Simulation summary

Compound, Symmetry, Case, Functional, Remark, Result, expt.
ordered AgAlSTe0.5Se0.5, P1, P1 order with 58% unlike pairs, hybrid DFT (HSE06), -, "E − E(P1 order, 67% unlike pairs) 76.89 meV atom⁻¹", -
Li2BaNb2O7, I4/mmm, on the lattice of Li2SrNb2O7, WC, -, orientationally averaged effective hole mass (harmonic average) 1.387 m₀, -
Ba2MnB2O6, R-3m, -, SevenNet-l3i5 (machine-learned potential), not the ground state, volume 14 Å3/atom, -
Ca8Pt, Fm-3m, -, PET-OMat-S (machine-learned potential), without LO-TO splitting, highest-frequency Γ mode without LO–TO splitting 211 cm-1, -
AuBi2Pt, P-3m1, -, WC, -, volume 24 Å3/atom, -
InGa6N4Sb3, Cm, -, DFT (r2SCAN), -, volume 18 Å3/atom, -
AuCsS3U, Cmcm, -, hybrid DFT (HSE06), -, net spin moment 0.3 Bohr magnetons per atom, -
Ni3In, Pm-3m, +3% shear strain between [001] and [110], DFT (LDA), -, DOS near E_F (about ±0.2 eV) 1.396 states/eV per atom; ⟨v_F⟩ 1.971 10⁵ m/s; largest local spin magnetic moment μ_spin 0.000 μB; spin polarization P close to the Fermi level -29.08 %; E_strain 3.818 meV atom⁻¹; shear stress 3.319 GPa, -
Cs2F6LiRh, P-3m1, -2% uniaxial strain along [11-20], DD-r2SCANH, -, computed E_g 7.8 eV, -
AgAl4Cu2, R-3m, -, DFT-PBEsol, -, minimum optical phonon frequency ω_min at the Γ point (imaginary modes negative) 93.10 cm-1, -
CrNi6W, Pmm2, -1% uniaxial strain along [010], DFT (r2SCAN), -, net spin moment 0.0 Bohr magnetons per atom, -
C2CsPdRb, P3m1, -, DFT (r2SCAN), -, computed lowest direct band-gap energy E_dir 1.847 eV, -
FeLa2O4, Fmmm, -, CHGNet 0.3.0 (machine-learned potential), -, G_VRH 41.30 GPa; Young's modulus (Voigt–Reuss–Hill average) 112.0 GPa; ω_max(Γ) of the simulation cell 750.1 cm-1; Poisson's ratio (Voigt–Reuss–Hill average) 0.356; longitudinal sound velocity v_l (polycrystalline) 5.292 km s⁻¹; polycrystalline shear wave velocity 2.500 km s⁻¹, -
Co3PtCu, R3m, at 10 GPa, DFT (r2SCAN), -, lattice parameter along the a axis 2.561 Å; cell length c 30.79 Å; density 12.40 g/cm³; mean nearest-neighbour distance 2.461 Å; d_min(Cu–first shell) 2.490 Å; longest Cu–X distance (X = first-shell neighbor) 2.561 Å, -
PtS6SnTi, P3m1, -1.6% biaxial strain in the (0001) plane, r2SCAN+rVV10, -, computed E_g 0.5 eV, -
BePb3S3Se, Pmmm, -, hybrid DFT (HSE06), -, DOS near E_F (about ±0.2 eV) 0.064 states/eV per atom, -
MnNiY, Pmma, -, DFT-PBEsol, -, volume 17 Å3/atom, -
carbon tetrabromide, I-42m, at 3 GPa, r2SCAN+D3(BJ), -, volume 25 Å3/atom, CBr4 (C2/c) at ambient pressure: volume 31.88 Å³/atom (diffraction)
NbTaGe, I4/mmm, -, SevenNet-0 (machine-learned potential), -, formation enthalpy -0.3 eV/atom, -
NiPtPdSi3, P4mm, at 20 GPa, DFT (r2SCAN), -, lattice parameter along the a axis 2.856 Å; cell length c 8.847 Å; density 10.23 g/cm³; mean nearest-neighbour distance 2.467 Å; mean bond length between the Ni site and its 8 nearest neighbours 2.383 Å, -
AlS3Ti, Pnma, -, DFT (r2SCAN), -, net spin moment 0.2 Bohr magnetons per atom, -
Ag4Mg5Tl, P4/mmm, "+4.5% biaxial strain in the (001) plane, other dimensions held", DFT (r2SCAN), -, mean nearest-neighbour distance 2.970 Å; d_min(Mg–first shell) 2.924 Å; longest Mg–X distance (X = first-shell neighbor) 3.439 Å, -
Au3BiS4, C2/m, -, DFT-PBEsol, -, formation enthalpy -0.1 eV/atom, -
AsISr2, R-3m, -, hybrid DFT (HSE06), -, computed lowest direct band-gap energy E_dir 2.362 eV; orientationally averaged effective hole mass (harmonic average) 0.659 m₀; G_VRH 17.22 GPa; Young's modulus (Voigt–Reuss–Hill average) 42.79 GPa; C11 57.81 GPa; C12 16.18 GPa, -
Mo4Ru3, I4/mmm, -, hybrid DFT (HSE06), doubtful: the cell is unstable against strain in DFT, C44 107.4 GPa; Poisson's ratio (Voigt–Reuss–Hill average) 0.356; longitudinal sound velocity v_l (polycrystalline) 6.019 km s⁻¹; polycrystalline shear wave velocity 2.846 km s⁻¹; Debye temperature from elastic constants 388.3 K, -
F5OZr2, Imm2, on the lattice of Ti2OF5, PBEsol+U, -, DOS near E_F (about ±0.2 eV) 0.666 states/eV per atom, -
NbNi3, P63/mmc, -, DFT (r2SCAN), -, DOS near E_F (about ±0.2 eV) 0.530 states/eV per atom, -
Cu3MnTi4, P4/mmm, -, hybrid DFT (HSE06), -, net spin moment 0.4 Bohr magnetons per atom, -
CoPd3Ni4, P4/mmm, -, DFT-PBEsol, -, volume 12 Å3/atom, -
Cu2ZnGeS2Te2, C2, -, HSE12, -, computed lowest direct band-gap energy E_dir 1.346 eV, -
TlI-type tin monosulfide, -, -1% biaxial strain in the (010) plane, mBJ, -, computed E_g 0.5 eV, "unstrained SnS (Pnma): band gap 1.08 eV (300 K, optical absorption)"
MgPb3Se5Sn, R-3m, R-3m order with 33% unlike pairs, DFT-PBEsol, -, volume 26 Å3/atom, -